First-principles data

BaTeI (#12), selenium on the iodine site, 1 in 10
functional: HSE12
remark: doubtful: the cells may be in different spin or electronic states, so their differences needn't come from the stated change
calculated largest spacing between adjacent energy levels near the Fermi level: 1.416 eV

Pb3Mg2S5 (#12), bismuth on the lead site (site 1 of 2), 1 in 12
functional: r2SCAN meta-GGA
remark: doubtful
cell spin magnetic moment: 0.335 μB
largest single-site spin moment (m_max): 0.029 μB

Cu4AgTi3 (#25), neutral copper on the silver site, 32-atom cell
functional: N12
density of electronic states g(E) within roughly 0.4 eV on either side of the Fermi level: 0.892 states/eV per atom

strontium hexaferrite (Fe12SrO19)
functional: r2SCAN+rVV10
largest single-site spin moment (m_max): 4.092 μB

Sc5MgSe6(010) surface (#12), 17.2 Å film
functional: r2SCAN meta-GGA
surface energy per unit area: 0.90 J/m²

PtRhV6 (#200), iridium on the rhodium site, 1 in 4
functional: r2SCAN meta-GGA
density of electronic states g(E) within roughly 0.4 eV on either side of the Fermi level: 1.022 states/eV per atom

W3Nb (#131), manganese on the niobium site, 1 in 8
functional: GGA-PBEsol
substitutional energy: 0.32 eV

NbPt2 (Immm)
functional: GGA-PBEsol
density of electronic states g(E) within roughly 0.2 eV on either side of the Fermi level: 0.535 states/eV per atom
average v_F: 6.262 10⁵ m/s

NiPt2Y3(100) surface (#11), 10.9 Å film
functional: r2SCAN meta-GGA
electron work function: 2.99 eV

LaPd2Al2 (P4/nmm), Zn substituting for Pd (4-fold site), 1 in 16
functional: GGA-PBEsol
remark: doubtful
substitutional energy: 1.01 eV

Al3PdMg3Ge2 (#189), arsenic on the germanium site, 25% As
functional: r2SCAN meta-GGA
density of electronic states g(E) within roughly 0.4 eV on either side of the Fermi level: 0.160 states/eV per atom

SnMgSi2O7 (#5), germanium on the silicon site, 1 in 6
functional: r2SCAN meta-GGA
calculated largest spacing between adjacent energy levels near the Fermi level: 4.101 eV
calculated highest occupied to lowest unoccupied eigenvalue gap: 4.101 eV

FeCoPd2P2 (P-4m2), As substituting for P, 1 in 8
functional: GGA-PBEsol
density of electronic states g(E) within roughly 0.4 eV on either side of the Fermi level: 0.665 states/eV per atom

Pt3WRe2Hf6 (#65)
functional: SCAN
remark: doubtful: it includes the strain energy of another functional's geometry
formation energy referenced to the P4/mmm phases of Hf2RePt and Hf2WPt: -3.581 meV atom⁻¹

ZnIr3La2Ge4 (#21), neutral germanium vacancy defect (site 1 of 3), 30-atom cell
functional: GGA-PBEsol
density of electronic states g(E) within roughly 0.4 eV on either side of the Fermi level: 0.524 states/eV per atom

BaNiO2, (100) film, about 14 Å thick
functional: HSE06 hybrid DFT
ionization energy: 4.46 eV

ZnCdSe2(11-20) surface (#160), 10.3 Å film
functional: SOGGA
ionization energy: 5.60 eV

Co23B6 (Fm-3m), As substituting for Co (next to 3 B), 1 in 23
functional: GGA-PBEsol
substitutional energy: 1.49 eV

Ga2SrTe4 (#66), silver on the strontium site, 1 in 4
functional: SevenNet-l3i5 (machine-learned potential)
substitutional energy: 3.58 eV

CdSn5TeSe5 (#8)
functional: BEEF-vdW
remark: doubtful: the cells may differ in a second way, such as a distortion that only some of them made, so their differences needn't come from the stated change
calculated bandgap energy: 0.40 eV

ZrHfCS (#160), neutral hafnium vacancy defect, 28-atom cell, from the pure elements
functional: r2SCAN+SOC
remark: doubtful: it includes the strain energy of another functional's geometry
defect formation enthalpy ΔH_f: 4.96 eV

HfZrAg (P4/mmm), (110) surface, 6.8 Å film
functional: r2SCAN+SOC
remark: doubtful: it includes the strain energy of another functional's geometry
surface energy per unit area: 1.96 J/m²

NiSi (#59)
functional: AM05
atomic volume: 11.2 A^3/atom
experiment: NiSi (Pnma): volume 12.15 Å³/atom (diffraction)

In2ZnAg9 (#123), tin on the indium site, 1 in 4
functional: r2SCAN meta-GGA
density of electronic states g(E) within roughly 0.4 eV on either side of the Fermi level: 0.268 states/eV per atom

V5Se2S2 (#12), neutral vanadium vacancy defect (next to 2 S, 2 Se and 8 V), 27-atom cell
functional: r2SCAN+rVV10+SOC
density of electronic states g(E) within roughly 0.4 eV on either side of the Fermi level: 0.711 states/eV per atom

CuAuSrSi2(100) surface (#119), 8.5 Å film
functional: DFT-LDA
calculated bandgap energy: 0.00 eV

VRbCl6(010) surface (#12), 10.3 Å film
functional: r2SCAN meta-GGA
conduction band minimum below the vacuum level: 6.42 eV

Al2BeSiN4 (#121), tin on the aluminum site, 1 in 16
functional: r2SCAN meta-GGA
unit cell dimension a: 4.244 Å
lattice constant c: 8.463 Å
mean dopant-site bond length (CN = 4): 2.020 Å
volumetric strain based on volume per atom: 1.314 %

AuAgK4Br10 (#99)
functional: r2SCAN meta-GGA
enthalpy of formation: -1.21 eV atom⁻¹

Zr2CuS4 (I41/amd)
functional: WC
density of electronic states g(E) within roughly 0.4 eV on either side of the Fermi level: 0.387 states/eV per atom

SnAuPt4(001) surface (#11), 20.8 Å film
functional: r2SCAN+SOC
remark: doubtful: it includes the strain energy of another functional's geometry
surface energy per unit area: 1.09 J/m²

TaTi2Zr3N6(010) surface (#12), 4.7 Å film
functional: HISS
calculated bandgap energy: 0.00 eV